With SevenNet-l3i5 (machine-learned potential), we obtain for In$_2$F$_3$ [C2/m] ((001) plane strained biaxially by +0.75%) a strain energy of 0.306 meV atom⁻¹ and a direction-averaged in-plane stress σ$_{ip}$ (positive for tension) of 0.326 GPa.
Calculations on BaB$_2$O$_4$ [R3c] (under uniaxial strain of +2% in the [0001] direction, other dimensions fixed) with r²SCAN yield a calculated smallest valence-to-conduction band gap at the same k-point of 5.434 eV.
Calculations on Hg$_2$Cd$_4$S$_3$Se$_3$ [P3m1] (lattice fixed to that of Hg$_2$Zn$_4$S$_3$Se$_3$) with r²SCAN yield a directionally averaged hole effective mass (harmonic mean) of 0.216 m_e.
Calculations on Sr$_2$Te$_3$ [P$\bar{1}$] with GGA-PBEsol yield an E$_{form}$ of -1.30 eV/atom.
Calculations on Pt$_2$PdNi$_3$ [P3m1] with rMS-RPBEl yield a magnetic moment of 0.57 μB/atom.
Calculations on CsInMo$_2$O$_8$ [P$\bar{3}$m1] (uniaxial strain ε = -1.2% along [11$\bar{2}$0]) with HSE yield a calculated smallest valence-to-conduction band gap at the same k-point of 5.801 eV, a strain energy of 0.595 meV atom⁻¹ and a uniaxial stress (+ tensile, − compressive) of -0.702 GPa.
Calculations on PbCd2Se2Te [Immm] with r²SCAN yield a calculated band-gap energy of 0.00 eV.
With LDA, we obtain for ordered Ga$_{0.625}$Al$_{0.375}$As [Cm] (P = 2 GPa) a calculated band-gap energy of 0.94 eV.
With r²SCAN, we obtain for ordered Si$_{0.5}$Ge$_{0.3}$Sn$_{0.2}$ [Cm] (uniaxial strain ε = +1.5% along [001]) a strain energy of 2.347 meV atom⁻¹ and a uniaxial stress (+ tensile, − compressive) of 2.227 GPa.
Calculations on AuCuZn$_2$ [Pmmn] ((001) plane strained biaxially by -0.8%) with GGA-PBEsol yield a mean atomic volume of 13.8 Å^3/atom. Experimentally, unstrained AuCuZn2 (Fm-3m) has a volume of 14.38 Å³/atom (diffraction).
With HSE, we obtain for monoclinic ZrO2 [P21/c] (remark: doubtful) a directionally averaged hole effective mass (harmonic mean) of 2.460 m_e.
With r²SCAN, we obtain for IrCo$_5$Al$_2$ [Amm2] a magnetic moment of 1.05 μB/atom.